zinc telluride (ZnTe) by r2SCAN -> calculated minimum direct energy gap 1.861 eV; vs experiment: band gap 2.26 eV (cubic, 300 K)
TaSiC2 (R3m) by PET-MAD-S 1.6 (machine-learned potential) (remark: without LO-TO splitting) -> ω_max(Γ) 781 cm^-1
In3GaP2As2 (P-4m2) by PET-MAD-S 1.6 (machine-learned potential) -> cell volume per atom 26 Å^3/atom
w-BN by LDA (remark: without LO-TO splitting) -> ω_max(Γ) 1134 cm^-1; vs experiment: BN (hexagonal, AA' stacking, P63/mmc): highest zone-centre phonon 1366 cm⁻¹ (Raman spectroscopy)
LiNbO3-type MnTiO3, under 4 GPa by r2SCAN (remark: doubtful) -> average electron effective mass 2.39 m0
Li2FeCoP2 (P-4m2), +1% biaxial strain in the (001) plane, other dimensions held by PBE (remark: doubtful: the average over energy may be far from the value at the Fermi level itself, and can even change the other way) -> D(E) averaged from about 0.2 eV below to about 0.2 eV above E_F 0.246 states/eV per atom
GaBAsSb (Pmm2), uniaxial strain ∥ [100]: -1.5% by r2SCAN+D4 -> D(E) averaged from about 0.2 eV below to about 0.2 eV above E_F 0.047 states/eV per atom
RuTiCN (P3m1) by PBE+SOC -> calculated VBM–CBM gap 0.0 eV
SiGe (P3m1), +3% (0001) biaxial strain by PBEsol -> cell length a 4.040 Å, cell parameter along the c axis 12.71 Å, theoretical density 3.723 g/cm^3, mean nearest-neighbor separation 2.410 Å, shortest Si nearest-neighbour distance 2.352 Å, longest Si–neighbour distance in the first coordination sphere 2.452 Å
LaLuCO (R3m), +3% [0001] uniaxial strain, lateral dimensions fixed by SevenNet-0 (machine-learned potential) -> wavenumber of the lowest-lying optical phonon at the Brillouin zone centre (negative if imaginary) 79.78 cm^-1
Zr2NbO6 (P-3m1) by MACE-MPA-0 (machine-learned potential) -> cell volume per atom 11 Å^3/atom
Fe2IrPd (P4/mmm), +0.8% biaxial strain in the (001) plane by PET-OMat-S (machine-learned potential) -> cell volume per atom 14 Å^3/atom
Mo2S3Se, freestanding sheet, -0.5% equibiaxial in-plane strain by HSE06@PBE -> calculated minimum direct energy gap 2.290 eV
Ta-Ru compound TaRu3 (Pm-3m) by r2SCAN -> B_0 301 GPa
In3P2Sb (P3m1) by PET-OMat-S (machine-learned potential) -> cell volume per atom 30 Å^3/atom
cerium yttrium cobalt silicide (CeYCo4Si4) (C2/m), +1% (001) biaxial strain by PET-OMat-S (machine-learned potential) -> strain-induced change in total energy 2.452 meV per atom, mean in-plane normal stress in the tension-positive convention 2.587 GPa
In2NCl, freestanding sheet by PW91 -> valence band maximum below the vacuum level 5.6 eV
Mg2Zn3O5 (Cm), -1.5% biaxial strain in the (001) plane by SevenNet-0 (machine-learned potential) -> strain-induced change in total energy 2.458 meV per atom, mean in-plane normal stress in the tension-positive convention -2.146 GPa
indium gallium selenide (InGaSe2), freestanding sheet by PET-OMAD-S (machine-learned potential) -> average in-plane Young's modulus of the sheet 52.92 N/m
rutile HfO2 by CHGNet 0.3.0 (machine-learned potential) -> wavenumber of the lowest-lying optical phonon at the Brillouin zone centre (negative if imaginary) 81.28 cm^-1
calcium strontium oxide (CaSrO4) (I422), uniaxial strain ∥ [001]: +3% by PBEsol (remark: without LO-TO splitting) -> ω_max(Γ) 865 cm^-1
NiAs-type MnSe, +1% [1-100] uniaxial strain, lateral dimensions fixed by PET-OMat-S (machine-learned potential) -> strain-induced change in total energy 0.457 meV per atom, uniaxial stress σ (positive in tension) 0.751 GPa
chromium vanadium silicide (Cr3VSi4) (R3) by MACE-MPA-0 (machine-learned potential) -> C44 96.79 GPa
AlVAs2I2 (Cm) by vdW-DF-cx -> cell volume per atom 27 Å^3/atom
SnGeBi4Te8, sheet by GLLB-SC -> average electron effective mass 0.11 m0
Si2GeSn (Pmm2), -2.4% biaxial strain in the (001) plane, other dimensions held by SevenNet-l3i5 (machine-learned potential) -> strain-induced change in total energy 15.22 meV per atom, mean in-plane normal stress in the tension-positive convention -4.369 GPa
TiAuLi2 (P4/mmm) by PBE -> net spin moment 0.4 μB per atom
Ge2N2O (Cmc2_1) by PBE -> theoretical density 4.408 g/cm^3, mean nearest-neighbor separation 1.805 Å, cell length a 9.433 Å, cell length b 5.839 Å, cell parameter along the c axis 5.179 Å, mean Ge-site bond distance (CN = 4) 1.831 Å; vs experiment: a = 9.312, b = 5.755, c = 5.105 Å (time-of-flight neutron diffraction, on the paper's own axes)
Ir5Co3Al8 (Pmmm) by PBEsol -> net spin moment 0.1 μB per atom
RbGeBr2I (P4/mmm), under 4 GPa by PBE -> cell length a 5.320 Å, cell parameter along the c axis 5.662 Å, theoretical density 4.609 g/cm^3, mean nearest-neighbor separation 2.915 Å, shortest Br nearest-neighbour distance 2.660 Å, longest Br–neighbour distance in the first coordination sphere 2.660 Å
V-Mn-Sn compound V3Mn3Sn2 (P-6m2), -0.8% (0001) biaxial strain by PBEsol -> D(E) averaged from about 0.2 eV below to about 0.2 eV above E_F 0.883 states/eV per atom, electron spin polarization in an energy window around E_F 6.75 %, maximum spin magnetic moment on a single atom 1.594 μB, strain-induced change in total energy 1.220 meV per atom, mean in-plane normal stress in the tension-positive convention -2.125 GPa
AsSbSTe2 (R3m) by PET-OMat-S+D3(BJ) (machine-learned potential) -> G_H 21.49 GPa, Hill-averaged Young's modulus 54.69 GPa, C11 80.22 GPa, C12 24.72 GPa, C13 27.63 GPa, C33 48.96 GPa